ferroelectric LiNbO3 (R3c): theory against experiment

Static dielectric constant
- calculated, r2SCANh: 33.3
- calculated, PBEsol: 38.55
- calculated, r2SCAN+D3: 34.1
- calculated, r2SCAN+rVV10: 34
- calculated, r2SCAN: 34.32
- calculated, PBE0: 34.3
- calculated, PBE: 36.83
- calculated, HSE06: 34.8
- calculated, HSE06+D3: 33.6
- calculated, r2SCAN0: 33.1
- calculated, revPBE: 34.7
- calculated, r2SCAN+D4: 34.5
- calculated, LDA: 39.16
- calculated, B3LYP: 36.7
- expt.: 28 (single crystal, 298 K, component along modulating field)

Band gap
- calculated, HSEsol: 4.93 eV
- calculated, mBJ: 4.19 eV
- calculated, PBE0: 5.73 eV
- calculated, GW (G0W0 from PBE): 5.01 eV
- calculated, rSCAN: 3.91 eV
- calculated, HSE06: 5.03 eV
- calculated, LAK: 4.05 eV
- calculated, LDA: 3.46 eV
- calculated, GW (G0W0 from HSE06): 5.57 eV
- calculated, r2SCANh: 4.89 eV
- calculated, vdW-DF2: 3.22 eV
- calculated, DD-r2SCANH with spin-orbit coupling: 5.68 eV
- calculated, GW (G0W0 from PBEsol): 5.09 eV
- calculated, PBEsol+DMFT: 4.81 eV
- expt.: 3.95 eV (optical gap, taking the gap as indirect, at an unstated temperature, by optical absorption, on a near-stoichiometric single crystal)
- expt.: 4.0 eV (approximate)
- expt.: 3.78 eV (optical gap, ferroelectric, direct, optical absorption)
- expt.: 3.8 eV (optical gap, single crystal, approximate, absorption edge at 330 nm)

Volume
- calculated, HSEsol: 10.28 Å³/atom
- calculated, r2SCAN0: 10.37 Å³/atom
- calculated, BLYP: 11.31 Å³/atom
- calculated, MS2: 10.52 Å³/atom
- calculated, PBE: 10.89 Å³/atom
- calculated, r2SCAN+rVV10: 10.46 Å³/atom
- calculated, HSE06: 10.53 Å³/atom
- calculated, PBE0: 10.52 Å³/atom
- calculated, MACE-MPA-0 (machine-learned potential): 11.18 Å³/atom
- calculated, AM05: 10.63 Å³/atom
- calculated, r2SCAN: 10.58 Å³/atom
- calculated, RPBE: 11.26 Å³/atom
- calculated, PET-OMat-S+D3(BJ) (machine-learned potential): 10.72 Å³/atom
- calculated, rMS-RPBEl: 10.98 Å³/atom
- expt.: 10.55 Å³/atom (diffraction)

Polarization
- calculated, r2SCAN: 83.5 μC/cm²
- expt.: 70 μC/cm² (spontaneous polarisation, single crystal, 298 K)
- expt.: 71 μC/cm² (spontaneous polarisation)
- expt.: 74 μC/cm² (spontaneous polarisation)

Lattice constant c
- calculated, revPBE: 14.14 Å
- calculated, optB86b-vdW: 13.9 Å
- calculated, revPBE+D3: 13.87 Å
- calculated, HSE06: 13.84 Å
- calculated, HSEsol: 13.72 Å
- calculated, LDA: 13.69 Å
- calculated, BLYP: 14.17 Å
- calculated, r2SCAN: 13.88 Å
- calculated, PBE0: 13.84 Å
- calculated, PBEsol: 13.81 Å
- calculated, rVV10: 14.02 Å
- calculated, PBE: 14 Å
- calculated, HSE06+D3: 13.72 Å
- calculated, r2SCANh: 13.84 Å
- expt.: 13.834 Å (powder XRD)
- expt.: 13.862 Å (hexagonal)
- expt.: 13.863 Å (297 K)
- expt.: 13.86 Å (hexagonal, single crystal)